Calculated properties

Task: estimate the DFT-r2SCAN result for hexagonal B2Sc4SeSn in P-6m2, hexagonal.
Answer: formation energy -0.7 eV per atom

Task: estimate the SCAN+rVV10 result for triclinic Mg2O5SScW in P1, triclinic (remark: doubtful: it includes the strain energy of another functional's geometry).
Answer: formation energy -2.6 eV per atom

Q: What does PET-OMAD-S (machine-learned potential) give for tetragonal Al5As4P in I-4m2, tetragonal?
A: The formation energy is -0.5 eV per atom.

Q: What does TPSS give for YPdAs in P63mc?
A: The formation energy is -1.2 eV per atom.

Q: What does WC give for monoclinic Cs2F4O2Os in C2/m, monoclinic?
A: The formation energy is -2.1 eV per atom.

Task: estimate the r²SCAN+rVV10 result for tetragonal CuGa5Te8 in P-42m, tetragonal (remark: doubtful: it includes the strain energy of another functional's geometry).
Answer: formation energy -0.4 eV per atom

Q: What does SCAN give for monoclinic Br3IIn2KNa in Pm, monoclinic (remark: doubtful: it includes the strain energy of another functional's geometry)?
A: The formation energy is -1.3 eV per atom.

Task: estimate the r²SCAN+D3(BJ) result for rhombohedral BLi2 in R-3m, rhombohedral.
Answer: formation energy -0.1 eV per atom

Task: estimate the optB86b-vdW result for tetragonal As2LaNiTi in I-4m2, tetragonal.
Answer: formation energy -1.0 eV per atom

Task: estimate the MACE-MPA-0 (machine-learned potential) result for tetragonal C3NTi4V4 in I4mm, tetragonal.
Answer: formation energy -0.8 eV per atom

Task: estimate the DFT (LDA) result for trigonal NOP in P32, trigonal (remark: doubtful: it includes the strain energy of another functional's geometry).
Answer: formation energy -1.4 eV per atom
Experiment gives NOP (alloy, I-42d) a formation enthalpy of -371.7 kJ/mol (298 K, high-temperature solution calorimetry in sodium molybdate melt).

Q: What does MACE-MPA-0 (machine-learned potential) give for hexagonal AlPt3 in P-6m2, hexagonal?
A: The formation energy is -0.5 eV per atom.
In the lab, AlPt3 (P4/mbm) shows a formation enthalpy of -280 kJ/mol (quoted from the de Boer 1988 and Pretorius 1991 compilations).